According to PET-MAD-S 1.6 (machine-learned potential), a 2D sheet of GaSe (-0.8% in-plane biaxial strain) (remark: without LO-TO splitting) has a highest phonon wavenumber at q = 0 (without LO–TO splitting) of 302 cm⁻¹. Measurements on unstrained TiO2 (rutile, P42/mnm) find a highest zone-centre phonon of 826 cm⁻¹ (Raman-active B2g mode). At the DFT-LDA level, TiO2-II (uniaxially strained by +1.6% along [001]) (remark: without LO-TO splitting) shows a highest phonon wavenumber at q = 0 (without LO–TO splitting) of 831 cm⁻¹. At the MACE-MPA-0 (machine-learned potential) level, tetragonal Pb2Ir2O5 (space group P4/mmm) (remark: without LO-TO splitting) shows a highest phonon wavenumber at q = 0 (without LO–TO splitting) of 688 cm⁻¹. According to PET-OMAD-S (machine-learned potential), rhombohedral ZrSiGeC (space group R3m) (remark: without LO-TO splitting) has a highest phonon wavenumber at q = 0 (without LO–TO splitting) of 674 cm⁻¹. According to revPBE, rock-salt ZrN (space group Fm-3m) (remark: without LO-TO splitting) has a highest phonon wavenumber at q = 0 (without LO–TO splitting) of 467 cm⁻¹. At the DFT (PBEsol) level, WMn (space group Pm-3m) (remark: not the ground state; without LO-TO splitting) shows a highest phonon wavenumber at q = 0 (without LO–TO splitting) of 154 cm⁻¹. At the DFT (PBEsol) level, orthorhombic MgZn2S2Se (space group Imm2) (remark: without LO-TO splitting) shows a highest phonon wavenumber at q = 0 (without LO–TO splitting) of 344 cm⁻¹. At the PET-OMat-S (machine-learned potential) level, rhombohedral Mn2FeCuSb2 (space group R3m) (remark: without LO-TO splitting) shows a highest phonon wavenumber at q = 0 (without LO–TO splitting) of 231 cm⁻¹. According to DFT (PBEsol), hexagonal CaGa2 (space group P6_3/mmc) (biaxially strained by +2% in the (0001) plane) (remark: without LO-TO splitting) has a highest phonon wavenumber at q = 0 (without LO–TO splitting) of 236 cm⁻¹. According to DFT (PBEsol), cubic ordered Hf0.25Zr0.75N (space group Pm-3m) (remark: without LO-TO splitting) has a highest phonon wavenumber at q = 0 (without LO–TO splitting) of 510 cm⁻¹. At the CHGNet 0.3.0 (machine-learned potential) level, K2Se3 (space group Cmc21) (-3% biaxial strain in the (010) plane, other dimensions held) (remark: doubtful: it relaxed to a cell whose proportions differ from the given one's by over 8%; without LO-TO splitting) shows a highest phonon wavenumber at q = 0 (without LO–TO splitting) of 168 cm⁻¹. At the PET-OMat-S (machine-learned potential) level, a 2D sheet of ordered W0.5Mo0.5S2 (+2% in-plane biaxial strain) (remark: without LO-TO splitting) shows a highest phonon wavenumber at q = 0 (without LO–TO splitting) of 438 cm⁻¹. At the PET-OMat-S (machine-learned potential) level, cubic Fe3Ge (space group Pm-3m) (remark: without LO-TO splitting) shows a highest phonon wavenumber at q = 0 (without LO–TO splitting) of 284 cm⁻¹. At the DFT (PBE) level, a 2D sheet of WSSe (+0.75% in-plane biaxial strain) (remark: without LO-TO splitting) shows a highest phonon wavenumber at q = 0 (without LO–TO splitting) of 400 cm⁻¹. According to PET-OMat-S (machine-learned potential), tetragonal NbWO5 (space group I4mm) (remark: without LO-TO splitting) has a highest phonon wavenumber at q = 0 (without LO–TO splitting) of 920 cm⁻¹. At the DFT (PBEsol) level, C15 SrRh2 (remark: without LO-TO splitting) shows a highest phonon wavenumber at q = 0 (without LO–TO splitting) of 226 cm⁻¹. According to DFT (PBEsol), trigonal TiWC (space group P3m1) (at a pressure of 5 GPa) (remark: without LO-TO splitting) has a highest phonon wavenumber at q = 0 (without LO–TO splitting) of 704 cm⁻¹. At the MACE-MPA-0 (machine-learned potential) level, ZrTa2Ge3 (space group P-3m1) (remark: without LO-TO splitting) shows a highest phonon wavenumber at q = 0 (without LO–TO splitting) of 225 cm⁻¹. At the PET-OMAD-S (machine-learned potential) level, tetragonal ordered K0.5Na0.5MgAs (space group P4mm) (remark: without LO-TO splitting) shows a highest phonon wavenumber at q = 0 (without LO–TO splitting) of 299 cm⁻¹. At the DFT-LDA level, cubic NbOs2Al (space group Fm-3m) (remark: without LO-TO splitting) shows a highest phonon wavenumber at q = 0 (without LO–TO splitting) of 309 cm⁻¹. Measurements on GaAs (P63mc) find a highest zone-centre phonon of 267 cm⁻¹ (nanostructure, Raman scattering at room temperature). According to GFN1-xTB (tight binding), wurtzite GaAs (space group P63mc) (+3.6% uniaxial strain along [11-20], other dimensions held) (remark: without LO-TO splitting) has a highest phonon wavenumber at q = 0 (without LO–TO splitting) of 204 cm⁻¹. According to PBEsol+D3, trigonal ordered InTe0.25Se0.5S0.25 (space group P3m1) (remark: without LO-TO splitting) has a highest phonon wavenumber at q = 0 (without LO–TO splitting) of 259 cm⁻¹. At the PET-OMat-S (machine-learned potential) level, hexagonal BaTaIr6Si4 (space group P6/mmm) (remark: without LO-TO splitting) shows a highest phonon wavenumber at q = 0 (without LO–TO splitting) of 520 cm⁻¹. At the PET-OMat-S (machine-learned potential) level, monoclinic HfWTa2Si4 (space group Pm) (remark: without LO-TO splitting) shows a highest phonon wavenumber at q = 0 (without LO–TO splitting) of 426 cm⁻¹. According to r2SCAN meta-GGA, tetragonal ordered Li3OCl0.5Br0.5 (space group P4/mmm) (biaxially strained by +1% in the (001) plane) (remark: without LO-TO splitting) has a highest phonon wavenumber at q = 0 (without LO–TO splitting) of 579 cm⁻¹. According to SevenNet-l3i5 (machine-learned potential), tetragonal ordered Hf0.75Zr0.25Se2 (space group I-42m) (remark: without LO-TO splitting) has a highest phonon wavenumber at q = 0 (without LO–TO splitting) of 220 cm⁻¹. According to DFT-LDA, tetragonal CuZn2AlSe4 (space group I-42m) (remark: without LO-TO splitting) has a highest phonon wavenumber at q = 0 (without LO–TO splitting) of 353 cm⁻¹. According to PET-OMat-S (machine-learned potential), cubic InWO3 (space group Pm-3m) (uniaxially strained by +0.75% along [001]) (remark: without LO-TO splitting) has a highest phonon wavenumber at q = 0 (without LO–TO splitting) of 501 cm⁻¹. According to r2SCAN meta-GGA, hcp Ag (space group P63/mmc) (-2.4% biaxial strain in the (0001) plane) (remark: without LO-TO splitting) has a highest phonon wavenumber at q = 0 (without LO–TO splitting) of 162 cm⁻¹. At the rVV10 level, rhombohedral SnBiSbTe4 (space group R3m) (remark: without LO-TO splitting) shows a highest phonon wavenumber at q = 0 (without LO–TO splitting) of 148 cm⁻¹. According to DFT (PBEsol), rock-salt TaC (space group Fm-3m) (+3% uniaxial strain along [001]) (remark: without LO-TO splitting) has a highest phonon wavenumber at q = 0 (without LO–TO splitting) of 572 cm⁻¹. At the DFT (PBEsol) level, cubic antiperovskite Ca3GeO (space group Pm-3m) (remark: without LO-TO splitting) shows a highest phonon wavenumber at q = 0 (without LO–TO splitting) of 346 cm⁻¹.